{"compound": "In4Ga3Sb2As5", "space_group": "R3m", "method": "DFT-HSE06", "calculated direct band gap [eV]": 0.153}
{"compound": "RbYTe2", "space_group": "P-3m1", "method": "DFT-HSE06", "calculated direct band gap [eV]": 2.524}
{"compound": "Ba2InO3F", "space_group": "P4/nmm", "system": "ε_biax = +2% in the (001) plane, all other strains zero", "method": "evGW@r²SCAN", "calculated direct band gap [eV]": 4.771}
{"compound": "ordered Cd0.25Zn0.75S", "space_group": "R3m", "system": "under an applied pressure of 6 GPa", "experimental value": "Cd0.25Zn0.75S (alloy, P63mc): band gap = 3.2 eV (film, optical absorption)", "method": "DFT-r2SCAN", "calculated direct band gap [eV]": 2.275}
{"compound": "K2SeO4", "space_group": "I4/mmm", "method": "MS2", "calculated direct band gap [eV]": 1.624}
{"compound": "ordered Pb2CdS1.5Se1.5", "space_group": "C2/m", "system": "under uniaxial strain of +1.5% in the [010] direction", "method": "M06-HF", "calculated direct band gap [eV]": 5.838}
{"compound": "InGe2NbO8", "space_group": "I-4m2", "method": "DFT-r2SCAN", "calculated direct band gap [eV]": 3.624}
{"compound": "Li2MgHgF6", "space_group": "R3", "system": "+3% uniaxial strain along [0001], other dimensions held", "method": "DFT-HSE06", "calculated direct band gap [eV]": 5.094}
{"compound": "trigonal silver dicyanamide", "method": "PBEsol+D3", "calculated direct band gap [eV]": 3.316}
{"compound": "ordered Cd0.75Zn0.25Te", "space_group": "R3m", "method": "PBE0+SOC", "calculated direct band gap [eV]": 1.843}
{"compound": "indium oxide (In2O3)", "space_group": "C2/m", "experimental value": "In2O3 (cubic bixbyite, Ia-3): band gap = 2.9 eV", "method": "GW (G₀W₀@PBEsol)", "calculated direct band gap [eV]": 1.668}
{"compound": "SrCa2Bi2", "space_group": "P-3m1", "method": "N12-SX", "calculated direct band gap [eV]": 1.295}
{"compound": "ordered Sn0.5Ge0.25Si0.25", "space_group": "P-4m2", "system": "ε_biax = -1.5% in the (001) plane, all other strains zero", "method": "DFT-HSE06", "calculated direct band gap [eV]": 0.832}
{"compound": "Ba2GaVO6", "space_group": "Fm-3m", "method": "evGW@r²SCAN", "calculated direct band gap [eV]": 3.717}
{"compound": "antiperovskite Mg3NAs", "space_group": "Pm-3m", "method": "PBEsol0", "calculated direct band gap [eV]": 3.000}
{"compound": "InAsS3Se", "space_group": "P1", "method": "DFT-HSE06", "calculated direct band gap [eV]": 3.018}